First-principles data

In3Rh4Hf (space group P4/mmm) / r2SCAN+rVV10 / atomic volume: 16.4 A^3/atom
cubic CaZrO3 (space group Pm-3m) / r2SCAN / atomic volume: 13.9 A^3/atom; vs measured: volume 12.99 Å³/atom (diffraction)
Ni2LaCaSi2 (space group P-3m1) / r2SCAN / atomic volume: 19.9 A^3/atom
GaHg2CuTe4 (space group Pmn21) / HSE06+D3 / atomic volume: 29.6 A^3/atom
Ga2Mg4Ac (space group Cmmm) / r2SCAN / atomic volume: 23.8 A^3/atom
Nb2ScO6 (space group P21/c) / r2SCAN / atomic volume: 11.9 A^3/atom
SnBi4Te7 (space group P-3m1) / vdW-DF3-opt2 / atomic volume: 34.1 A^3/atom
Nb3NiS6 (space group P6322) / r2SCAN / atomic volume: 17.4 A^3/atom; vs measured: volume 17.12 Å³/atom (diffraction)
Pd14MnSb (space group P4/mmm) / r2SCAN / atomic volume: 15.2 A^3/atom
Bi8Te3 (space group R-3m) / r2SCAN+D4 / atomic volume: 35.4 A^3/atom
Mg2NiGe2 (space group C2/m) / r2SCAN / atomic volume: 16.8 A^3/atom
Ti2CAs (space group P63/mmc) / r2SCAN / atomic volume: 13.3 A^3/atom
Cr7MnNd8O24 (space group P-1) / r2SCAN+U / atomic volume: 11.6 A^3/atom
Bi2Ca (space group C2/m) / r2SCAN+rVV10 / atomic volume: 31.9 A^3/atom; vs measured: Bi2Ca (Cmcm): volume 30.82 Å³/atom (diffraction)
La8Sr2Si5CO26 (space group P1) / r2SCAN / atomic volume: 13.8 A^3/atom
InSb4Te7 (space group P-3m1) / r2SCAN+rVV10 / atomic volume: 32.2 A^3/atom
PtSe2 (space group R-3m) / r2SCAN+rVV10 / atomic volume: 22.6 A^3/atom; vs measured: PtSe2 (P-3m1): volume 20.18 Å³/atom (diffraction)
MgNa2Br2Cl2 (space group Cmmm) / r2SCAN+rVV10 / atomic volume: 24.7 A^3/atom
Zr2ScSi2 (space group P4/mbm) / r2SCAN+rVV10 / atomic volume: 18.7 A^3/atom
OsAl (space group Pm-3m) / r2SCAN-L / atomic volume: 13.6 A^3/atom
Ni5BaGe3 (space group Cmcm) / r2SCAN / atomic volume: 15.5 A^3/atom
Ga6CoFe5 (space group P2/m) / r2SCAN / atomic volume: 12.8 A^3/atom
FeSi-type RuSi / r2SCANh / atomic volume: 12.9 A^3/atom
TiHf2O6 (space group Pbcn) / HSE06 / atomic volume: 11.4 A^3/atom
Sc2AsS (space group R-3m) / LDA / atomic volume: 17.9 A^3/atom
PdNd2Te3 (space group Pnma) / r2SCAN+rVV10 / atomic volume: 28.1 A^3/atom
GaHgLa (space group P63mc) / r2SCAN / atomic volume: 25.2 A^3/atom
Bi2TeS2 (space group R3m) / r2SCAN / atomic volume: 29.9 A^3/atom
BiBa3P (space group P21/c) / r2SCAN+rVV10 / atomic volume: 40.3 A^3/atom
FeSc3Ge3 (space group C2/m) / r2SCAN / atomic volume: 17.9 A^3/atom
RuZnO4 (space group Cmmm) / r2SCAN / atomic volume: 10.6 A^3/atom
Er5GeS4 (space group I4/m) / r2SCAN / atomic volume: 21.1 A^3/atom